Computed values

rock-salt KCl (Fm-3m), (110) surface, 11.3 Å film / hybrid DFT (HSE06) / calculated smallest direct gap 5.498 eV [experiment: bulk KCl (Fm-3m): band gap 8.7 eV (single crystal, direct)]
orthorhombic BaSi(1 0 0) surface (Cmcm), 4.9 Å thick layer / DFT (r2SCAN) / average nearest-neighbor distance 2.803 angstrom / film thickness (nucleus to nucleus) 3.398 angstrom / min. internuclear distance 2.419 angstrom
orthorhombic HILi2O(0 0 1) surface (Pnma), 9.7 Å thick layer / HSE06@PBE / E_vac − E_CBM 1.70 eV
In6Al4As8SbP (P1) / PBEsol+D3(BJ) (remark: doubtful: it includes the strain energy of another functional's geometry) / enthalpy of mixing ΔH_mix from the Cm end members In3Al2As4Sb and In3Al2As4P 1.509 meV atom⁻¹
cubic ordered Al0.25In0.75P (P-43m), neutral In on the Al site, 32 atoms/cell / r2SCANh / calculated width of the largest electronic gap close to E_F 2.100 eV / calculated HOMO-LUMO energy gap ΔE_HL 2.100 eV [experiment: Al0.25In0.75P (alloy, P63mc): band gap 2.05 eV (nanostructure, 300 K, cathodoluminescence)]
demicheleite-(Br) (BiBrS), S-site Se, 1 of 8 replaced / PET-MAD-S 1.6+D3(BJ) (machine-learned potential) / ΔE_sub 0.23 eV
trigonal C5Mo2NbW2 (P3m1) / DFT (r2SCAN) / density of electronic states g(E) within roughly 0.4 eV on either side of the Fermi level 0.298 states/eV per atom
triclinic As2GaIn5P4 (P1), neutral P vacancy defect (site 2 of 4), 24-site supercell, all Δμ = 0 relative to the elemental phases / RPBE (remark: doubtful: it includes the strain energy of another functional's geometry) / formation energy 1.63 eV
Nb / DFT (PBE) / lattice constant a 3.308 angstrom / theoretical density 8.526 g/cm^3 / average nearest-neighbor distance 2.865 angstrom / mean bond length at the Nb site for 8-fold coordination 2.865 angstrom [experiment: a = 3.294 Å, density 8.55 g/cm³ (cubic)]
trigonal CNNbTa (P3m1), N-site O, 25% O doping / LAK / density of electronic states g(E) within roughly 0.4 eV on either side of the Fermi level 0.436 states/eV per atom
zincblende Sn0.5Ge0.5(1 1 0) surface, H-capped slab of thickness 10.8 Å / DFT (PBEsol) / VBM depth below vacuum 4.40 eV
GaAlO3 (R-3), (0001) surface, 4.5 Å film / DFT (LDA) / E_vac − E_CBM 3.64 eV
B2 CoAl (Pm-3m), (110) surface, 12.1 Å film / DFT (PBE) / density of electronic states g(E) within roughly 0.2 eV on either side of the Fermi level 0.545 states/eV per atom
GaNbS2Se2 (Pm) / r2SCAN+D3(BJ) / formation energy from the elements -0.78 eV atom⁻¹
wurtzite AsGa(11-20) surface (P63mc), 12.0 Å thick layer / PBE+D3 / VBM depth below vacuum 4.86 eV [experiment: AsGa (F-43m): ionisation energy 5.56 eV]
orthorhombic AlLaO3 (Imma), neutral O self-interstitial, 40-site supercell, all Δμ = 0 relative to the elemental phases / MACE-MPA-0 (machine-learned potential) / formation energy 2.31 eV
zinc-blende AlAs (F-43m), (110) surface, 18.2 Å film / MS2 / calculated smallest direct gap 1.761 eV [experiment: bulk AlAs (F-43m): smallest direct gap 3.0 eV (298 K)]
tetragonal O8PVY2 (I-4m2) / DFT (PBEsol) / G_Hill 56.11 GPa / isotropic Young's modulus in the Voigt–Reuss–Hill (VRH) scheme 148.6 GPa / Γ-point frequency of the computational cell's topmost phonon branch 1005 1/cm / enthalpy of mixing ΔH_mix from the I41/amd end members YVO4 and YPO4 5.854 meV atom⁻¹ / Poisson's ratio (Voigt–Reuss–Hill average) 0.324 / longitudinal acoustic velocity (polycrystalline average) 7.100 km s⁻¹
orthorhombic MnO4Se (Cmcm) / DFT (r2SCAN) / formation energy from the elements -1.22 eV atom⁻¹
alpha-LiAlO2 (R-3m) / MACE-MPA-0 (machine-learned potential) / volume 8.3 A^3/atom [experiment: LiAlO2 (P41212): volume 10.43 Å³/atom (345 K, diffraction)]
D1a MoNi4 / DFT (PBE) / lattice constant a 5.728 angstrom / lattice parameter c 3.560 angstrom / theoretical density 9.402 g/cm^3 / average nearest-neighbor distance 2.537 angstrom / min. internuclear distance 2.536 angstrom [experiment: a = 5.73, c = 3.57 Å (D1a)]
trigonal AsBInP (P3m1) / DFT (PBEsol) / density of electronic states g(E) within roughly 0.4 eV on either side of the Fermi level 0.103 states/eV per atom
rhombohedral CrNaSe2 (R-3m), Cr-site Pt, 14.3% Pt doping / DFT (PBEsol) (remark: doubtful: the moment doesn't fit the electron count, so bands are partly filled on this k-mesh) / total spin moment m_s of the cell 18.35 μ_B / max. atomic spin moment m_s 2.986 μ_B
alpha-CTa2(11-20) surface (P-3m1), 7.7 Å thick layer / DFT (PBEsol) / E_vac − E_F 3.68 eV
trigonal Al3AsIn3P3Sb2(10-10) surface (P31m), 6.3 Å thick layer / B3LYP / E_vac − E_CBM 4.03 eV
CsK3Tl4O4 (P1) / DFT (PBEsol) / static ε_r 10.6
rhombohedral CHfNNb (R3m), neutral C vacancy defect, 28-site supercell, all Δμ = 0 relative to the elemental phases / DFT (r2SCAN) / formation energy 1.98 eV
tetragonal Al2GaInSb4 (P-4m2) / r2SCAN+D3(BJ)-ATM (remark: doubtful) / average high-frequency dielectric constant 12.95
α-CdO4S(1 0 0) surface, 6.6 Å thick layer / HSE06@PBE / calculated band gap 4.66 eV
monoclinic Ga2O3(1 0 0) surface, 12.1 Å thick layer / DFT (PBE) / specific surface energy 0.47 J m-2
HfSnS2Se2, neutral Sn-on-S antisite in a sheet, 36-atom cell / DFT (PBE) / density of electronic states g(E) within roughly 0.4 eV on either side of the Fermi level 0.117 states/eV per atom
trigonal CSi3 (P3m1), neutral Si vacancy defect (site 1 of 9), C-rich limit, 36-atom supercell / DFT (r2SCAN) / formation energy 0.21 eV